DFT-PBEsol predicts that Zr2RuZn (P4/mmm) (on the lattice of Ti2RuZn) has a basal-plane ρ_e-ph at 300 K of 14.79 μΩ-cm, a phonon-limited resistivity along the c axis at 300 K of 21.46 μΩ-cm, a λ_e-ph of 0.313 and an electron mean free path λ (300 K) of 8.875 nm.
In the lab, unstrained Sb2S3 (Pnma) shows a volume of 24.41 Å³/atom (diffraction). rVV10 predicts that stibnite antimony sulfide (-1% [001] uniaxial strain) has a mean atomic volume of 25.4 A^3/atom.
WC predicts that Na2Fe2OSe2 (I4/mmm) has an E_form of -0.85 eV per atom.
vdW-DF-cx gives rhombohedral LaSrAsS (R3m, no. 160) an E_form of -1.96 eV per atom.
SG4 gives Sr2ZnTeO6 (C2/m) a one-third of the trace of the high-frequency dielectric tensor of 4.344 and an isotropically averaged refractive index n(λ → ∞) of 2.084.
PET-OMat-S (machine-learned potential) gives trigonal SnCdMgS3 (P3m1, no. 156) (biaxially strained by +1% in the (11-20) plane) (remark: without LO-TO splitting) a highest Γ-point phonon frequency of 276 cm⁻¹.
DFT-r2SCAN gives tetragonal Al8CoSc2 (P4/mmm, no. 123) a density of states within about 0.4 eV of the Fermi energy of 0.315 states/eV per atom.
Experimentally, YScO3 (phase not stated) has a band gap of 5.8 eV (film, co-sputtered on Ge). GW (G0W0 from r²SCAN) gives orthorhombic YScO3 (yttrium scandate) (Imma, no. 74) a calculated VBM–CBM gap of 5.62 eV.
DFT-PBEsol predicts that monoclinic Hg6S2Te3Se (Cm, no. 8) (same cell size and shape as Cd6S2Te3Se) has a nearest-neighbor distance averaged over all atoms of 2.626 Å and a ⟨d_NN⟩ (Hg site, 4-fold coordination) of 2.691 Å.
DFT-HSE06 predicts that MgZn2O3 (Immm) has a Γ-point frequency of the computational cell's topmost phonon branch of 605.6 cm⁻¹.
DFT (LDA) gives hexagonal Ga3RuMg3Ge2 (P-62m, no. 189) an E_form of -0.24 eV per atom.
PET-OMat-S+D3(BJ) (machine-learned potential) gives NaZnTeH (R-3m) a G_H of 16.88 GPa, a VRH Young's modulus of 42.37 GPa, an elastic stiffness coefficient c11 of 63.46 GPa, an elastic stiffness coefficient c12 of 21.02 GPa, an elastic stiffness coefficient c13 of 17.34 GPa and an elastic stiffness coefficient c33 of 34.37 GPa.
MEAM (force field) predicts that wurtzite aluminum nitride (applied [0001]–[1-100] shear of +2.25%) has an elastic strain energy of 1.134 meV per atom and a τ_shear of 1.542 GPa.
DFT-HSE06 gives tetragonal BiMgSrH (P4/nmm, no. 129) a calculated VBM–CBM gap of 0.91 eV.
DFT-HSE06 gives monoclinic Ga3InN3As (Cm, no. 8) (biaxially strained by +1% in the (010) plane) a density of states within about 0.2 eV of the Fermi energy of 0.034 states/eV per atom, an elastic strain energy of 2.556 meV per atom and a mean in-plane stress (negative in compression) of 2.782 GPa.
DFT-r2SCAN gives AlIn2Se2O2 (C2/m) an E_form of -1.23 eV per atom.
DFT-HSE06 gives tetragonal AgK2OI (P4/mmm, no. 123) a calculated VBM–CBM gap of 2.31 eV.
In experiments on CdS (phase not stated), the band gap is 2.4 eV (direct, bulk). DD-r²SCANH predicts that tetragonal CdS (cadmium sulphide) (P42/mnm, no. 136) has a calculated VBM–CBM gap of 2.88 eV.
HISS gives trigonal CuCo2Nb3 (P-3m1, no. 164) (+1% [11-20] uniaxial strain) a calculated VBM–CBM gap of 0.00 eV.
DFT-HSE06 predicts that orthorhombic PtPdW (Cmcm, no. 63) has a mean atomic volume of 14.8 A^3/atom.
MACE-MPA-0+D3(BJ) (machine-learned potential) predicts that rhombohedral SbAlSe3 (R3m, no. 160) has a bulk modulus B_0 of 31 GPa.
DFT-PBEsol predicts that Rb2AuAgS2 (C2/m) has a G_H of 5.60 GPa, a VRH Young's modulus of 15.02 GPa, a VRH Poisson's ratio of 0.342, a speed of sound (longitudinal, polycrystalline) of 2.268 km s⁻¹ and a polycrystalline transverse sound velocity of 1.113 km s⁻¹.
PBEsol+D3(BJ) predicts that orthorhombic PbMg3K2P4 (C222, no. 21) (remark: doubtful: it includes the strain energy of another functional's geometry) has an E_form of -0.38 eV per atom.
DFT-HSE06 gives trigonal HgMnS2 (P3m1, no. 156) an E_form of -0.70 eV per atom.
DFT-HSE06 predicts that orthorhombic In3CdRh2 (Fmmm, no. 69) has a density of states within about 0.2 eV of the Fermi energy of 0.377 states/eV per atom.
DFT-PBEsol predicts that Li2PbGeS3Se (Cm) (-2% biaxial strain in the (010) plane) (remark: without LO-TO splitting) has a highest Γ-point phonon frequency of 404 cm⁻¹.
PET-OMAD-S (machine-learned potential) gives Ga2AlP2As (I-4m2) a G_H of 42.06 GPa, a VRH Young's modulus of 106.2 GPa, an elastic stiffness coefficient c11 of 138.8 GPa, an elastic stiffness coefficient c12 of 29.72 GPa, an elastic stiffness coefficient c13 of 56.12 GPa and an elastic stiffness coefficient c33 of 111.2 GPa.
WC gives rhombohedral InCu2TlCl6 (R-3, no. 148) (remark: doubtful: it includes the strain energy of another functional's geometry) an E_form of -0.80 eV per atom.
RPA@r²SCAN gives CuPtAgAl (F-43m) an E_form of -0.32 eV per atom.
DFT-PBEsol predicts that tetragonal ordered In0.25Ga0.25Al0.5P (P-42m, no. 111) (uniaxial ε_[001] = +2.4%, ε_⊥ = 0) (remark: without LO-TO splitting) has a highest Γ-point phonon frequency of 409 cm⁻¹.
DFT-HSE06 predicts that trigonal Al2Co2Si (P-3m1, no. 164) has a wavenumber of the lowest-lying optical phonon at the Brillouin zone centre (negative if imaginary) of 240.6 cm⁻¹.
DFT-HSE06 gives NaMgAsO4 (I-4) a calculated E_g (direct) of 6.048 eV.